compound & symmetry & experiment & method & mean atomic volume [Å3/atom] \\
\hline
triclinic AgCo(SO$_{4}$)$_{2}$ & No. 2 & - & r²SCAN+U & 11.6 \\
tetragonal SrY$_{2}$In$_{2}$ & No. 127 & - & DFT (r2SCAN) & 31.0 \\
rhombohedral Hf$_{2}$V$_{3}$Rh & No. 166 & - & DFT (r2SCAN) & 16.1 \\
orthorhombic TlBiHgTe$_{3}$ & No. 63 & - & r²SCAN+rVV10 & 32.7 \\
trigonal NaTl$_{2}$AlBr$_{6}$ & No. 164 & - & r²SCAN+rVV10 & 31.3 \\
TiPdZn6 & P4/mmm & - & DFT (r2SCAN) & 14.2 \\
hexagonal Co$_{4}$NiPt & No. 191 & - & DFT (r2SCAN) & 11.8 \\
Ba5Si2N6 & C2/c & Ba5Si2N6 (P212121): volume = 18.66 Å³/atom (diffraction) & DFT (r2SCAN) & 19.2 \\